Computed values

formula  space group  case  observed  functional  remark  result
MnPt2  Immm, orthorhombic  on the lattice of VPt2  -  DFT (LDA)  -  density of states within about 0.2 eV of the Fermi level 1.355 states/eV per atom; mean Fermi velocity 3.217 10⁵ m/s; spin polarisation near the Fermi level 46.89 %; largest spin moment on one atom 3.025 μB
PdPt5Ag2  Immm  -1.6% uniaxial strain along [001]  -  rMS-RPBEl  -  volume 15 Å³/atom
bromellite (BeO)  -  +4.5% shear strain between [1-100] and [11-20]  unstrained BeO (bromellite, P63mc): highest zone-centre phonon = 1097 cm⁻¹ (Raman)  DFT (PBEsol)  without LO-TO splitting  top optical phonon 872 cm-1
Zr5Co  P4/mmm, tetragonal  +4.5% shear strain between [100] and [001]  -  PET-OMat-S (machine-learned potential)  -  lowest optical phonon at the zone centre (negative if imaginary) 50.06 cm⁻¹
NaYS2  R3m  -  -  PET-OMat-S (machine-learned potential)  -  energy of formation -1.8 eV/atom
Ca2P  Pnnm  on the lattice of Sr2P  -  hybrid DFT (HSE06)  -  theoretical band gap 0.0 eV
MoNb  Fd-3m  on the lattice of TaNb  -  HSEsol  -  density of states within about 0.2 eV of the Fermi level 0.666 states/eV per atom
Mg5ZnS2Te4  P3m1, trigonal  -  -  r²SCAN+SOC  -  volume 29 Å³/atom
Ti3ZnN  P63/mmc, hexagonal  -  -  hybrid DFT (HSE06)  without LO-TO splitting  top optical phonon 833 cm-1
Sr2PbGeO4  Pmm2, orthorhombic  -  -  DFT (PBEsol)  -  energy of formation -2.0 eV/atom
VCu2  Cmcm  -  -  DFT (r2SCAN)  -  volume 12 Å³/atom
Ba2Pt3Ga  Pmm2  -  -  DFT (r2SCAN)  without LO-TO splitting  top optical phonon 217 cm-1
PtSnTe3S  P3m1  +1% uniaxial strain along [11-20]  -  SCAN+rVV10  -  theoretical band gap 0.0 eV
TlPbTeBr  R3m, rhombohedral  -  -  MGGAC  -  mean electron mass 0.49 m_e
In2BaCl2Br2  C2/m  on the lattice of In2PbCl2Br2  -  rVV10  -  lowest optical phonon at the zone centre (negative if imaginary) 28.88 cm⁻¹
ordered InP0.4As0.6  Cm, monoclinic  at 6 GPa  InP0.4As0.6 (alloy, F-43m): band gap = 0.79 eV (film, 77 K, photoluminescence)  DFT (PBEsol)  -  theoretical smallest direct gap 0.383 eV
YZrCu2Ga2  P-6m2, hexagonal  -  -  DFT (PBEsol)  -  volume 17 Å³/atom
Cs3In2I5  C2/m, monoclinic  -  -  N12  -  energy of formation -1.0 eV/atom
Au2SnBr6  R-3  at 4 GPa  -  r²SCAN+D3(BJ)  without LO-TO splitting  top optical phonon 220 cm-1
FrLuTe2  P63/mmc, hexagonal  -  -  DFT (PBEsol)  -  volume 37 Å³/atom
Ga5Al2As4Sb3  R3m, rhombohedral  -  -  SevenNet-0 (machine-learned potential)  without LO-TO splitting  top optical phonon 324 cm-1
Sr3LaY3O9  R3, rhombohedral  -  -  DFT (PBEsol)  -  theoretical band gap 3.5 eV
PbCdSn2Te2Se2  Pmmm, orthorhombic  -  -  optB88-vdW  -  energy of formation -0.4 eV/atom
ordered Sr0.5Ca0.5S2  P2/c, monoclinic  -  -  HSEsol  -  theoretical smallest direct gap 3.051 eV; hole mass (harmonic mean over directions) 0.586 m_e; shear modulus (Hill average) 19.17 GPa; Young's modulus (Hill average) 50.76 GPa; Poisson's ratio (Hill average) 0.324; longitudinal speed of sound in a polycrystal 4.989 km/s
NaScSTe  Cc, monoclinic  -  -  WC  -  mean electron mass 0.73 m_e
Y3FeZn2  P4/mmm, tetragonal  -  -  PET-OMat-S (machine-learned potential)  -  energy of formation -0.2 eV/atom
Pb4SSe2Te  Cmmm, orthorhombic  -  -  PET-OMat-S (machine-learned potential)  -  shear modulus (Hill average) 21.71 GPa; Young's modulus (Hill average) 56.05 GPa; Poisson's ratio (Hill average) 0.291; longitudinal speed of sound in a polycrystal 3.072 km/s; transverse speed of sound in a polycrystal 1.668 km/s; elastic Debye temperature 177.3 K
InGaS2Se  Cmc21  -1.5% uniaxial strain along [010]  -  HSE06+D3(BJ)  -  lowest optical phonon at the zone centre (negative if imaginary) 43.52 cm⁻¹
NiAs-type ScTe  P63/mmc, hexagonal  +2% uniaxial strain along [1-100], other dimensions held  -  DFT (r2SCAN)  -  density of states within about 0.2 eV of the Fermi level 0.800 states/eV per atom; energy relative to the unstrained cell 3.186 meV/atom; uniaxial stress, positive in tension 1.804 GPa
Cs3NaAuI2Cl  Pm, monoclinic  -  -  DFT (r2SCAN)  doubtful  hole mass (harmonic mean over directions) 2.485 m_e
sanmartinite (ZnWO4)  -  +1.2% uniaxial strain along [001]  -  GW (G0W0@HSE06)  -  theoretical band gap 4.9 eV
MgCuZn2  P4/mmm  -  -  hybrid DFT (HSE06)  -  density of states within about 0.2 eV of the Fermi level 0.208 states/eV per atom; mean Fermi velocity 11.72 10⁵ m/s